compound & space group & case & method & result & experiment \\
\hline
LiPd2F5 & P21/m & - & r2SCAN & density 4.53 g/cc; formation energy with respect to competing phases 85 meV/atom; cohesion energy 3.54 eV/atom & - \\
Ru$_3$Be$_5$Si & Amm2, no. 38 & no spin & r2SCAN & cell volume per atom 10.9 Å3/atom & - \\
K$_2$Na$_2$SiSe$_4$ & Ccc2, no. 37 & - & r2SCAN+rVV10 & E$_{form}$ -1.14 eV/atom & - \\
Ta$_4$NiSe & P4/nmm, no. 129 & - & r2SCAN+rVV10 & E$_{form}$ -0.32 eV/atom & - \\
HgAl$_2$S$_4$ & I$\bar{4}$, no. 82 & - & HSE06 & calculated band gap 3.14 eV & - \\
AcBe$_2$F$_7$ & Cm, no. 8 & - & r2SCAN+rVV10 & E$_{form}$ -3.91 eV/atom & - \\
MgNi$_2$Pb & Fm$\bar{3}$m, no. 225 & - & r2SCAN & cell volume per atom 15.1 Å3/atom & - \\
LiCeOs$_2$B$_8$ & Amm2, no. 38 & - & r2SCAN & magnetic moment 0.00 μB per atom & - \\
Lu2S3 & Fddd & - & PBE & cell volume per atom 24.4 Å3/atom & - \\
MgAl$_2$H$_8$ & P$\bar{3}$m1, no. 164 & - & r2SCAN+rVV10 & calculated band gap 5.16 eV & - \\
La$_2$Mn$_2$O$_3$Se$_2$ & I4/mmm, no. 139 & - & r2SCAN+rVV10 & maximal altermagnetic spin-splitting energy 1.12 eV; average altermagnetic spin splitting 0.484 eV; E(lowest non-altermagnetic order) − E(lowest altermagnetic order) -0.1 meV per magnetic atom & - \\
SrTa2O6 & Pbam & - & r2SCAN & magnetic moment 0.00 μB per atom & - \\
Ir$_4$Pd$_2$P$_3$(001) surface & I4/mmm, no. 139 & - & r2SCAN & surface energy γ 1.36 J/m² & - \\
Fe$_3$O$_4$ & I4$_1$/amd, no. 141 & - & r2SCAN+U & magnetic moment 0.86 μB per atom & Fe3O4 (inverse spinel, Fd-3m): saturation moment per atom = 0.586 μB (low temperature) \\
RbAlGe$_2$O$_6$ & C2, no. 5 & - & r2SCAN+rVV10 & cell volume per atom 16.9 Å3/atom & - \\
B2 GdRh & - & - & PBE & magnetic moment 0.00 μB per atom & GdRh (phase not stated): saturation moment per atom = 3.3 μB (4.2 K) \\
Sr$_2$YNbO$_6$ & I4mm, no. 107 & - & r2SCAN & cell volume per atom 14.6 Å3/atom & Sr2YNbO6 (P21/c): volume = 14.05 Å³/atom (293 K, diffraction) \\
CeNi$_5$As$_3$ & Cmcm, no. 63 & - & r2SCAN & density 8.31 g/cc; formation energy with respect to competing phases -25 meV/atom; N(E$_F$) 0.72 per eV per atom & - \\
KAg$_2$VS$_4$ & I$\bar{4}$2m, no. 121 & - & r2SCAN & density 3.84 g/cc; cohesion energy 3.67 eV/atom & - \\
AlPS$_4$ & I222, no. 23 & - & r2SCAN+rVV10 & magnetic moment 0.00 μB per atom & - \\
LiCuNbBr$_7$ & C2, no. 5 & - & r2SCAN+rVV10 & magnetic moment 0.00 μB per atom & - \\
MgMnSe$_2$ & Pmma, no. 51 & - & r2SCAN & cell volume per atom 20.2 Å3/atom & - \\
CoCl$_2$·2H$_2$O & Immm, no. 71 & transition: Néel & r2SCAN fit to orders, Monte Carlo & Néel temperature from energy mapping 154 K & CoH4(ClO)2 (C2/m): Néel temperature = 17.2 K \\
Be$_2$InF$_7$ & C2/m, no. 12 & - & r2SCAN & cell volume per atom 16.3 Å3/atom & - \\
BiBO$_3$ & P2/c, no. 13 & - & HSE06+D3 & magnetic moment 0.00 μB per atom & - \\
NaLa$_2$PS$_2$ & P$\bar{3}$m1, no. 164 & compare: mixture & LDA & V$_0$ (LDA) 24.66 Å3/atom; formation energy in the local density approximation -1.769 eV/atom & - \\
hexagonal Fe$_2$P & - & - & PBE & E$_{form}$ -0.47 eV/atom & formation enthalpy = -161 kJ/mol, or -0.556 eV/atom (298 K) \\
Mn$_7$O$_8$ & Fm$\bar{3}$m, no. 225 & - & r2SCAN+U, Reuss's bound at 300 K & r2SCAN+U Reuss bulk modulus B$_R$ at 300 K 141.1 GPa & - \\
KBa$_4$Bi$_3$O & I4/mcm, no. 140 & - & HSE06 & cell volume per atom 38.4 Å3/atom & volume = 37.22 Å³/atom (293 K, diffraction) \\
Mn$_3$ScAl$_4$O$_{12}$ & Im$\bar{3}$, no. 204 & - & r2SCAN+U & magnetic moment 0.00 μB per atom & - \\
CoCl$_2$ & P4$_2$/nmc, no. 137 & - & r2SCAN & magnetic moment 0.00 μB per atom & - \\
Ca$_3$CoNi$_7$Cu & R3m, no. 160 & - & r2SCAN & density 6.27 g/cc; formation energy with respect to competing phases 39 meV/atom; cohesion energy 4.02 eV/atom; N(E$_F$) 0.68 per eV per atom & - \\